| Formula | Space group | Functional | Incompressibility [GPa] | experiment |
|---|---|---|---|---|
| trigonal Cd2Ga2S5 | P-3m1 | rVV10 | 46 | - |
| Rb2HI | P4/mmm | PBEsol | 11 | - |
| hexagonal BaOSeZn | P6_3mc | MACE-MPA-0+D3(BJ) (machine-learned potential) | 55 | - |
| hexagonal CaPRh | P6_3/mmc | PBEsol | 99 | - |
| Sc2FeRuIn2 | Amm2 | MACE-MPA-0 (machine-learned potential) | 97 | - |
| monoclinic CTi2Zr | C2/m | HSE06 | 126 | - |
| orthorhombic GeSi4Sn3 | Pmm2 | MACE-MPA-0 (machine-learned potential) | 62 | - |
| monoclinic Ca2HfSb4Zr | P2/m | PET-OMat-S (machine-learned potential) | 56 | - |
| Mg6La4LiAg | Fmm2 | PBEsol | 37 | - |
| rhombohedral Al2Bi3Ga3P2 | R3m | PBEsol | 53 | - |
| tetragonal AlO2SY | P4mm | MACE-MPA-0 (machine-learned potential) | 125 | - |
| rhombohedral AgBaCuZn | R3m | PBEsol | 47 | - |
| tetragonal Cs2AlF5 (dicesium pentafluoroaluminate) | P4/mmm | PBEsol | 27 | - |
| Ag4C2SO5 | Pm | PBEsol | 50 | - |
| monoclinic As2Cs2Ga2O | C2/m | SevenNet-l3i5 (machine-learned potential) | 19 | - |
| Ba3Cd3SbAs2H3 | R3 | HSEsol | 45 | - |
| tetragonal AlCu2LaMg | I-4m2 | PET-OMat-S (machine-learned potential) | 67 | - |
| monoclinic AcLuNa2Se4 | P2/m | SevenNet-0 (machine-learned potential) | 36 | - |
| monoclinic Br2Cl4CsInZn | C2 | PET-OMAD-S (machine-learned potential) | 17 | - |
| CsRb3Au2Bi2 | Pm | PBEsol | 14 | - |
| monoclinic Ag2BrH6IN2 | Pm | PBEsol | 10 | - |
| CaScCu2Sn2 | P-3m1 | HSE06 | 61 | - |
| monoclinic As4CsMg3RbSi | P2 | PBEsol | 25 | - |
| monoclinic Ni2B (dinickel boride) | C2/m | PET-OMat-S (machine-learned potential) | 234 | Ni2B (I4/mcm): bulk modulus = 236.8 GPa (powder, high-pressure X-ray diffraction) |
| MgHg4Se5 | I-4m2 | PET-MAD-S 1.6 (machine-learned potential) | 46 | - |
| rhombohedral Cd5SSe2Te2 | R3m | Stillinger-Weber (force field) | 49 | - |
| Hf4PtAg | P4/mmm | PBEsol | 142 | - |
| orthorhombic Al4O10SnTi | Amm2 | MACE-MPA-0 (machine-learned potential) | 175 | - |
| hexagonal CoSe2Ti3Zr3 | P-62m | PBEsol | 145 | - |
| tetragonal Au3NbV2 | P4/mmm | PBEsol | 200 | - |
| rhombohedral Mg2SeTe | R-3m | MACE-MPA-0+D3(BJ) (machine-learned potential) | 61 | - |
| MgLaPtAu | R3m | PBEsol | 86 | - |